According to r2SCAN+D4, InGaAl2P4 (R3m) (-3% biaxial strain in the (0001) plane) has a calculated band gap of 1.1 eV.

At the PBEsol level, Ge3 V1 (Pm3̄n) (+2.4% axial strain in the [111] direction) shows a calculated band gap of 0.0 eV.

At the r²SCAN level, Al4 La1 Y1 (F4̄3m) shows a calculated band gap of 0.0 eV.

Measurements on BaTiO3 (P4mm) find a band gap of 3.3 eV (perovskite, approximate). According to LAK, tetragonal barium titanate has a calculated band gap of 2.2 eV.

According to LDA, Al5 Cu1 Ru4 (P6̄m2) (at the lattice parameters of Ag₄CuAl₅) has a calculated band gap of 0.0 eV.

In experiments on Se (P3221), the band gap is 1.74 eV. According to revPBE+D3(BJ), gray selenium (Se) has a calculated band gap of 0.4 eV.

Measurements on unstrained RbCl (rocksalt, Fm-3m) find a band gap of 8.2 eV (80 K, direct, Γ15(3/2)-Γ1 interband threshold, optical absorption). At the HSE06@PBE level, rubidium chloride (Fm3̄m) (at the lattice parameters of KCl) shows a calculated band gap of 6.7 eV.

According to PBE, As1 Cd2 F1 (R3m) (2 GPa) has a calculated band gap of 0.0 eV.

At the HSE06 level, hafnium germanate (P4̄m2) (at the lattice parameters of HfTiO₄) shows a calculated band gap of 2.2 eV.

Experimentally, ZnS (P63mc) has a band gap of 3.85 eV (4H). According to HSE06@PBE, 4H-ZnS (P63mc) (started as P63mc (form 1)) has a calculated band gap of 3.2 eV.

As measured, Mo0.5W0.5Se2 (monolayer, P63/mmc) has an optical gap of 1.65 eV (monolayer, 12 K, photoluminescence). According to HSE06@PBE, WMoSe4 (P-6m2) has a calculated band gap of 1.3 eV.

At the LDA level, O7 W1 Zn4 (F4̄3m) (ε_biax = +2% in the (111) plane) shows a calculated band gap of 2.6 eV.